[rMS-RPBEl] PbHfS3 (R-3), +1.5% shear strain between [11-20] and [0001]: calculated lowest direct band-gap energy E_dir = 1.903 eV
[HSE06] Mg2ZrTiNi4Bi4 (I-4, no. 82): calculated lowest direct band-gap energy E_dir = 0.444 eV
[HSE06+D3(BJ)] Ge4H11NO2Te (Pmn21, no. 31): calculated lowest direct band-gap energy E_dir = 3.755 eV, hole effective mass (harmonic mean over directions) = 2.198 m_e
[HSE06] disodium selenide (Na2Se) (Pn-3m, no. 224), in the Ag2Se lattice: calculated lowest direct band-gap energy E_dir = 2.497 eV, hole effective mass (harmonic mean over directions) = 0.923 m_e, C11 = 27.36 GPa, C12 = 44.80 GPa, C44 = -7.25 GPa
[HSEsol] C18H16S2 (P21/c), at 3 GPa: calculated lowest direct band-gap energy E_dir = 3.277 eV
[rVV10] In2PbCl2Br2 (C2/m, no. 12), +2.4% isotropic strain within the (001) plane: calculated lowest direct band-gap energy E_dir = 1.850 eV
[M05] Y4Ta2O11 (P-1, no. 2): calculated lowest direct band-gap energy E_dir = 6.564 eV
[HSE06] In4AlP4As (I-4m2, no. 119): calculated lowest direct band-gap energy E_dir = 1.530 eV
[PBEsol] Zn4SSe3 (Amm2, no. 38), -0.5% uniaxial deformation along [010]: calculated lowest direct band-gap energy E_dir = 1.329 eV
[r²SCAN+D3(BJ)] krypton (Kr) (Fm-3m, no. 225), at 4 GPa: calculated lowest direct band-gap energy E_dir = 8.409 eV [measured: Kr (solid, Fm-3m) at ambient pressure: band gap = 11.7 eV]
[M06] molybdic anhydride-II (P21/m, no. 11), biaxially strained by -1.5% in the (001) plane, cell otherwise fixed: calculated lowest direct band-gap energy E_dir = 4.837 eV, median optical transition energy = 8.187 eV [measured: MoO3 (orthorhombic alpha-MoO3, Pnma): smallest direct gap = 3.2 eV (nanostructure, diffuse reflectance spectroscopy)]
[HSE06] K2SiAsP (Ima2, no. 46), -2.4% uniaxial deformation along [001], cell otherwise fixed: calculated lowest direct band-gap energy E_dir = 2.353 eV, strain energy per atom = 2.049 meV per atom, tension-positive uniaxial stress = -0.953 GPa
[evGW0@r²SCAN] Bi2Se2Te (R3m), +1% biaxial strain in the (0001) plane: calculated lowest direct band-gap energy E_dir = 0.698 eV [measured: unstrained Bi2Se2Te (alloy, R-3m): band gap = 0.25 eV (ARPES at 10-80 K)]
[TASK] CdZnSnSe4 (I-4, no. 82): calculated lowest direct band-gap energy E_dir = 2.061 eV
[HSE06] Pb2MgSn2S5 (R-3m, no. 166): calculated lowest direct band-gap energy E_dir = 0.641 eV
[GW (G0W0 from HSE06)] sphalerite (zinc monosulfide): calculated lowest direct band-gap energy E_dir = 3.817 eV [measured: band gap = 3.6 eV (sphalerite)]
[GLLB-SC] Hf2NbVO8F2 (Cm, no. 8), at 4 GPa: calculated lowest direct band-gap energy E_dir = 5.019 eV
[HSE06] LiCuZnHfS4 (P222, no. 16), +2% uniaxial deformation along [010]: calculated lowest direct band-gap energy E_dir = 2.712 eV, hole effective mass (harmonic mean over directions) = 1.377 m_e, strain energy per atom = 0.832 meV per atom, tension-positive uniaxial stress = 0.714 GPa
[HSE06] NaAl2S3I (Cm, no. 8), in the AgAl2S3I lattice: calculated lowest direct band-gap energy E_dir = 3.272 eV
[r²SCAN+rVV10+SOC] C10H10F6ClN2P (C2/m, no. 12): calculated lowest direct band-gap energy E_dir = 4.569 eV
[HSEsol] LaAgSeSO8 (P3m1, no. 156), +1.2% isotropic strain within the (0001) plane: calculated lowest direct band-gap energy E_dir = 4.859 eV
[LDA] K2LiBi (Cmcm, no. 63): calculated lowest direct band-gap energy E_dir = 0.459 eV
[r²SCAN+D3(BJ)] AuInBrI3 (P1, no. 1), in the AuGaBrI3 lattice (remark: doubtful: this method may have relaxed the cell to another structure than the given one): calculated lowest direct band-gap energy E_dir = 2.315 eV
[PBEsol+U+D3(BJ)] double perovskite Cs2NaScCl6 (Fm-3m): calculated lowest direct band-gap energy E_dir = 3.985 eV
[CAM-B3LYP] FeC4O4 (Ibam, no. 72): calculated lowest direct band-gap energy E_dir = 6.168 eV
[WC] hafnium titanate (HfTiO4) (Cmmm, no. 65), in the HfGeO4 lattice: calculated lowest direct band-gap energy E_dir = 2.338 eV
[PBEsol0] silicon(IV) oxide (SiO2) (P21/c, no. 14), -3% isotropic strain within the (001) plane: calculated lowest direct band-gap energy E_dir = 8.328 eV [measured: unstrained SiO2 (P42/mnm): optical gap = 8.75 eV (single crystal, 290 K, optical absorption threshold)]
[TASK] Mg4ZnSSe4 (P1, no. 1): calculated lowest direct band-gap energy E_dir = 4.646 eV
[WC] CaSnSeO6 (P312): calculated lowest direct band-gap energy E_dir = 2.573 eV
[r²SCAN+D3(BJ)] rhombohedral elemental sulfur: calculated lowest direct band-gap energy E_dir = 2.295 eV
[LDA] BaBi2Sc2O7 (R32, no. 155): calculated lowest direct band-gap energy E_dir = 3.686 eV
[HSE06+D3] α-perfluoromethane, at 1.5 GPa: calculated lowest direct band-gap energy E_dir = 12.25 eV